Compound; Space group; System; Functional; Computed band-gap energy [eV]; measured
Mg5ZnS3Se3; R3; -; PBE0; 4.26; -
K2Na2MgZn3P4; Fmm2; +2% uniaxial strain along [100]; DD-RSH-CAM; 1.79; -
ordered PtGeTe0.5S0.5; P2_1; 5 GPa; HSE06; 0.76; -
M-type LuTaO4; C2/c; -; mTASK; 5.44; -
BaPbBO3Br; P3; -; HSE06; 5.20; -
Ag2HgGeS4; I-42m; -2% biaxial strain in the (001) plane; GLLB-SC; 1.18; -
ordered Mg0.25Zn0.75Te; P-43m; -; HSE06; 2.26; Mg0.25Zn0.75Te (alloy, F-43m): band gap 2.4 eV (UV-vis-NIR transmittance)
NbMoPt6; P-6m2; -; WC; 0.00; -
ordered In0.25Ga0.75P; P3m1; -; r2SCAN; 1.25; -
ordered Ba0.5Sr0.5Ag2; Immm; -; SG4; 0.00; -
RbAg3Te2 (rubidium silver telluride); P-3m1; +1.6% equibiaxial strain in (0001), other strain components zero; HSE06; 2.51; -
InAl2BN4; P-42m; +3% biaxial strain in the (001) plane; MS2; 1.85; -
Na2GeN2; I4/mmm; -; HSE06; 1.44; -
AuAlI4 (gold aluminum iodide); I-4; -; DD-RSH-CAM; 4.42; -
ordered SnCdS0.5TeSe0.5; Pm; same cell size and shape as Sn2Ge2STe2Se; vdW-DF2; 0.00; -
Zr6AuP2 (zirconium gold phosphide); P-62m; -; WC; 0.00; -
Al4BAs5; R3m; -; TM; 0.54; -
Sr5MgSeS5; Cm; -; PBEsol+D3(BJ); 2.37; -
Al3PSb2; I-4m2; 6 GPa; PBEsol; 0.72; -
Sc2AlN3; Immm; -; PBEsol; 0.38; -
MgAl2SnO6 (magnesium aluminum tin oxide); R3; -; r2SCAN+D3(BJ)-ATM; 4.14; -
Hf2TiS2Se4; P-3m1; -; HSE12s; 0.58; -
ScSb (scandium antimonide); P6_3/mmc; 2 GPa; HSE06; 0.00; -
1T-SnSe2; -; +4.5% strain along [11-20], no Poisson relaxation; HSE06+D3(BJ); 0.93; unstrained SnSe2 (1T layered hexagonal (trigonal), P-3m1): band gap 1.0 eV (optical absorption)